Calculated properties

Calculations on LaAu (Cmcm) (-0.5% biaxial strain in the (001) plane) with r2SCAN meta-GGA yield a volume per atom of 27.6 Å3/atom.
With PET-OMat-S (machine-learned potential), we obtain for LaInNi₂O₆ (No. 146) an incompressibility of 119 GPa.
With PBE+D3(BJ), we obtain for In2SbP (P-4m2) (remark: without LO-TO splitting) an ω_max(Γ) of 278 cm⁻¹.
With vdW-DF2, we obtain for HfVSSe₃ (No. 156) (+1% uniaxial strain parallel to [1-100]) a net magnetic moment μ of 0.18 Bohr magnetons per atom.
With r2SCAN meta-GGA, we obtain for InAl₅N₆ (No. 8) ((100) plane strained biaxially by +2.4%) a strain energy per atom of 14.17 meV atom⁻¹ and a half-trace of the in-plane stress tensor (compression negative) of 8.453 GPa.
With PBE+D3, we obtain for Al₃InP₄ (No. 215) ((001) plane strained biaxially by -0.5%) (remark: without LO-TO splitting) an ω_max(Γ) of 429 cm⁻¹.
Calculations on full-Heusler Co₂MnGa (+4.5% uniaxial strain parallel to [110]) with SevenNet-l3i5 (machine-learned potential) yield a strain energy per atom of 11.13 meV atom⁻¹ and a uniaxial stress σ (positive in tension) of 7.636 GPa.
Calculations on chalcopyrite copper indium selenide (under 2 GPa) with DFT (PBEsol) yield a ΔV/V of -2.913 %.
When InP (F-43m) is measured, the volume is 25.03 Å³/atom (diffraction). Calculations on indium monophosphide with PBE+D3(BJ) yield a volume per atom of 25.7 Å3/atom.
Calculations on a two-dimensional (2D) nanosheet of VHfS₂Se₂ with PW91 yield a net magnetic moment μ of 0.19 Bohr magnetons per atom.
Calculations on GaAl₃Sb₄ (No. 8) with HSE06@PBE yield a calculated lowest direct band-gap energy E_dir of 1.396 eV.
Calculations on CoAu₂In₃ (No. 156) with DFT (PBEsol) yield a volume per atom of 19.3 Å3/atom.
With PET-OMat-S (machine-learned potential), we obtain for W₃Ni (No. 221) a modulus of rigidity (Hill average) of 62.99 GPa, a Young's modulus (Voigt–Reuss–Hill average) of 175.9 GPa, a stiffness matrix element C11 of 300.9 GPa, a stiffness matrix element C12 of 273.0 GPa, a stiffness matrix element C44 of 149.6 GPa and a polycrystalline Poisson's ratio ν (Hill average) of 0.396.
With PET-OMat-S (machine-learned potential), we obtain for ZrNb₅CN₅ (No. 156) (remark: without LO-TO splitting) an ω_max(Γ) of 689 cm⁻¹.
With DFT (PBEsol), we obtain for LaMn₂Ag₃ (No. 191) a volume per atom of 19.2 Å3/atom.
With PW91, we obtain for a two-dimensional (2D) nanosheet of ScBiSe₂Te (remark: doubtful) an E_vac − E_VBM of 4.98 eV.